{"formula": "HfTiNS", "sg": "P-3m1, trigonal", "xc": "HISS", "calculated electronic band gap [eV]": 0.00}
{"formula": "KSiO2H", "sg": "Cmcm, orthorhombic", "case": "in the KCO2H lattice", "xc": "GW (G0W0@r2SCAN)", "calculated electronic band gap [eV]": 4.25}
{"formula": "tetragonal tungsten trioxide", "sg": "P4/nmm, tetragonal", "case": "-3.6% equibiaxial strain in (100)", "xc": "rev-vdW-DF2", "remark": "doubtful: the cell's symmetry or starting geometry may have kept it from a lower structure", "calculated electronic band gap [eV]": 0.44, "measured": "unstrained WO3 (phase not stated): band gap = 2.8 eV (indirect, approximate)"}
{"formula": "Ga3NPSb", "sg": "P3m1", "xc": "HISS", "calculated electronic band gap [eV]": 0.00}
{"formula": "Ba2SrWO6", "sg": "Fm-3m, cubic", "xc": "HSEsol", "calculated electronic band gap [eV]": 4.26}
{"formula": "RuPt2Al4", "sg": "R-3m, rhombohedral", "case": "uniaxial strain ε = -2% along [0001]", "xc": "HSE12s+SOC", "calculated electronic band gap [eV]": 0.00}
{"formula": "rubidium tellurate", "sg": "I-42m, tetragonal", "xc": "HSE12s", "calculated electronic band gap [eV]": 5.20}
{"formula": "NaTe", "sg": "C2/m, monoclinic", "xc": "rSCAN", "remark": "doubtful: the cell isn't fully relaxed", "calculated electronic band gap [eV]": 0.60}
{"formula": "YVO4", "sg": "I41/amd", "case": "+0.5% uniaxial strain along [001]", "xc": "HSEsol", "calculated electronic band gap [eV]": 4.36, "measured": "unstrained YVO4 (zircon, I41/amd): band gap = 3.8 eV (single crystal, optical absorption and reflectance)"}
{"formula": "Os2S5", "sg": "C2/m, monoclinic", "xc": "TM", "calculated electronic band gap [eV]": 0.00}
{"formula": "Cd2HgZnSe4", "sg": "Cm", "xc": "DFT-HSE06", "calculated electronic band gap [eV]": 1.10}
{"formula": "ordered Hf0.75Zr0.25Se2", "sg": "P-3m1, trigonal", "xc": "DFT-HSE06", "calculated electronic band gap [eV]": 1.07}
{"formula": "Ni5SnSb", "sg": "P4/mmm, tetragonal", "xc": "vdW-DF3-opt1", "calculated electronic band gap [eV]": 0.00}
{"formula": "OsTlOCl4", "sg": "C2/m", "case": "+3% biaxial strain in the (100) plane, other dimensions held", "xc": "rVV10", "calculated electronic band gap [eV]": 0.00}
{"formula": "CdZn3S3Se", "sg": "R3m, rhombohedral", "case": "under +3% shear between [0001] and [11-20]", "xc": "DFT-PBEsol", "calculated electronic band gap [eV]": 1.19}
{"formula": "MgCd2S2Se", "sg": "Imm2, orthorhombic", "xc": "vdW-DF2", "calculated electronic band gap [eV]": 0.97}
{"formula": "InAl4P3As2", "sg": "Imm2, orthorhombic", "case": "-1.2% equibiaxial strain in (001)", "xc": "DFT-HSE06", "calculated electronic band gap [eV]": 2.06}
{"formula": "As2Ga2AlSb5", "sg": "R3m, rhombohedral", "xc": "HISS+SOC", "calculated electronic band gap [eV]": 0.00}
{"formula": "hexagonal molybdenum phosphide", "case": "under +4.5% shear between [0001] and [11-20]", "xc": "DFT (LDA)", "calculated electronic band gap [eV]": 0.00, "measured": "unstrained MoP (P-6m2): band gap = 0 eV (a metal, no gap)"}
{"formula": "ordered Hf0.2Zr0.8Se2", "sg": "P-3m1, trigonal", "case": "uniaxial strain ε = +2% along [11-20]", "xc": "DFT-HSE06", "calculated electronic band gap [eV]": 0.98}
{"formula": "Zn5AgSi", "sg": "P4/mmm, tetragonal", "xc": "DFT-PBEsol", "calculated electronic band gap [eV]": 0.00}
{"formula": "GaTaO4", "sg": "F-43m", "xc": "HSE12", "calculated electronic band gap [eV]": 6.84, "measured": "GaTaO4 (P2/c): band gap = 4.61 eV (powder, diffuse reflectance)"}
{"formula": "Al4Sn", "sg": "I4/m, tetragonal", "xc": "DFT-HSE06", "calculated electronic band gap [eV]": 0.00}
{"formula": "Ga2AlBP4", "sg": "Amm2, orthorhombic", "xc": "r2SCANh", "calculated electronic band gap [eV]": 1.72}